Calculated properties

r2SCAN+rVV10 gives AgPbBr3 (Cmcm) a compression modulus of 43 GPa.

r2SCAN meta-GGA gives Sc2Mg3Ru (#123) a compression modulus of 60 GPa.

r2SCAN+rVV10 gives AgCrSe2 (#160) a compression modulus of 75 GPa. Measurements on AgCrSe2 (R3m) find a bulk modulus of 57.8 GPa (roughly, at room temperature, from ultrasonic speeds of sound).

r2SCAN meta-GGA predicts that Zn2GaO2N (#36) has a compression modulus of 164 GPa.

r2SCAN+rVV10 predicts that SrCdO2 (#166) has a compression modulus of 120 GPa.

r2SCAN meta-GGA gives AuPO4 (C2/c) a compression modulus of 33 GPa.

r2SCAN meta-GGA gives CrIr5 (#12) a compression modulus of 329 GPa.

r2SCAN+rVV10 predicts that Cd4GeS6 (#9) has a compression modulus of 44 GPa.

r2SCAN meta-GGA gives SrPt3Zn2 (#191) a compression modulus of 135 GPa.

r2SCAN+rVV10 gives La4CoCu3 (#25) a compression modulus of 50 GPa.

r2SCAN meta-GGA gives Ti2CrPd (#123) a compression modulus of 150 GPa.

r2SCAN meta-GGA predicts that Fe2Ni5Ga (#69) has a compression modulus of 197 GPa.

r2SCAN meta-GGA predicts that TiW2 (#164) has a compression modulus of 239 GPa.

r2SCAN+rVV10 predicts that ZrSnSe4 (P-3m1) has a compression modulus of 34 GPa.

r2SCAN+rVV10 predicts that orthorhombic Sb2Se3 (#62) has a compression modulus of 26 GPa. In the lab, it shows a bulk modulus of 30 GPa (powder, pressure-volume equation of state).

r2SCAN+rVV10 gives SrLa2Te4 (#122) a compression modulus of 48 GPa.